Simulation summary

1. Mg6ZnO7 (R-3m): PET-OMat-S (machine-learned potential) G$_{VRH}$ 101.9 GPa, isotropic Young's modulus in the Voigt–Reuss–Hill (VRH) scheme 250.5 GPa, elastic stiffness constant C$_{11}$ 310.4 GPa, elastic stiffness constant C$_{12}$ 83.33 GPa, elastic stiffness constant C$_{13}$ 68.38 GPa, elastic stiffness constant C$_{33}$ 326.3 GPa
2. trigonal MoCo$_2$Au$_2$ (P-3m1): SevenNet-l3i5 (machine-learned potential) mean atomic volume 15 Å^3/atom
3. tetragonal GaAl$_2$P$_2$As (I-4m2), uniaxial [110] strain of +3%: DFT-PBEsol (remark: without LO-TO splitting) ω$_{max}$(Γ) 429 cm^-1
4. rhombohedral LiGaSn$_2$O$_6$ (R3): SevenNet-0+D3(BJ) (machine-learned potential) (remark: without LO-TO splitting) ω$_{max}$(Γ) 673 cm^-1
5. Sc3CoPd2Ag3Zn3 (Imm2): r²SCAN+rVV10 theoretical VBM–CBM gap 0.0 eV
6. Cd3SbBr2Cl (Pm): DFT (r2SCAN) ΔE$_f$ -0.8 eV per atom
7. tetragonal Zn$_2$SnGeP$_4$ (I-4): r²SCAN+D3(BJ) frequency of the lowest Γ-point optical mode (negative values denote imaginary frequencies) 92.11 cm^-1, one-third of the trace of the high-frequency dielectric tensor 10.48, polarization-averaged long-wavelength refractive index 3.237
8. monoclinic HgSbO$_2$I (P2$_1$/m): DFT (LDA) mean atomic volume 21 Å^3/atom
9. cubic tantalum (Im-3m), -1.5% biaxial strain parallel to (111), zero out-of-plane strain: DFT-PBEsol bulk resistivity at room temperature 11 μΩ·cm; vs observed: unstrained Ta (bcc, Im-3m): resistivity 13.1 μΩ cm
10. Zn2ScPd3 (P4/mmm): PET-OMAD-S (machine-learned potential) ΔE$_f$ -0.7 eV per atom
11. tetragonal Zr$_6$WPt (I4/mmm), -2.4% strain along [110], no Poisson relaxation: r²SCAN+SOC electronic DOS in a window of about ±0.2 eV centered on the Fermi energy 0.987 states/eV per atom, strain energy E$_s$ 7.840 meV atom⁻¹, σ (uniaxial, tension positive) -5.211 GPa
12. rhombohedral CaCd$_2$ZnSe$_4$ (R3m): r²SCAN+rVV10 (remark: doubtful: it includes the strain energy of another functional's geometry) ΔE$_f$ -1.0 eV per atom
13. rhombohedral Sr$_3$In$_4$O$_9$ (R3): BLYP (remark: doubtful: it includes the strain energy of another functional's geometry) ΔE$_f$ -2.1 eV per atom
14. trigonal MgCd$_2$S$_3$ (P-3m1), +4.5% biaxial strain parallel to (0001), zero out-of-plane strain: DFT (r2SCAN) static ε$_r$ 50
15. c-boron nitride: DFT-PBEsol average lattice thermal conductivity at 300 K 877.3 W m-1 K-1, κ$_l$,avg (300 K, no isotope scattering) 1848 W m-1 K-1; vs observed: thermal conductivity 740 W/(m K) (cubic, 296 K)
16. tetragonal Sr$_4$CdO$_5$ (I4/mmm): DFT-PBEsol frequency of the lowest Γ-point optical mode (negative values denote imaginary frequencies) -57.68 cm^-1, one-third of the trace of the high-frequency dielectric tensor 4.411, polarization-averaged long-wavelength refractive index 2.100, optical anisotropy Δn (n$_e$ − n$_o$) -0.006
17. Mg4Al3GaAs4O4 (P1): DFT (r2SCAN) mean atomic volume 17 Å^3/atom
18. B4 zinc oxide, (10-10) in-plane biaxial strain of -2.25%: DFT-PBEsol (remark: without LO-TO splitting) ω$_{max}$(Γ) 537 cm^-1; vs observed: unstrained ZnO (P63mc): highest zone-centre phonon 551.7 cm⁻¹ (single crystal, 10 K, inelastic neutron scattering)
19. monoclinic Cs$_2$Na$_3$AgF$_6$ (C2): DFT-PBEsol (remark: without LO-TO splitting) ω$_{max}$(Γ) 333 cm^-1
20. monoclinic CsKLi$_2$ZrSe$_4$ (P2), uniaxial [100] strain of -2%: PET-MAD-S 1.6 (machine-learned potential) mean atomic volume 31 Å^3/atom
21. MoTa2CO2 (Pm, #6): PBEsol+DMFT largest long-lived d-shell local moment in the paramagnetic state 0.349 μ_B, maximum short-time (τ = 0) d-shell moment 1.753 μ_B, quasiparticle mass renormalization 1.268
22. tetragonal Zr$_2$WRh (P4/mmm): vdW-DF-cx (remark: without LO-TO splitting) ω$_{max}$(Γ) 242 cm^-1
23. rhombohedral LaH$_2$I (R-3m): DD-RSH-CAM theoretical smallest direct gap 3.949 eV
24. trigonal In$_2$ZrCl$_6$ (P-3m1): DFT (r2SCAN) ΔE$_f$ -1.6 eV per atom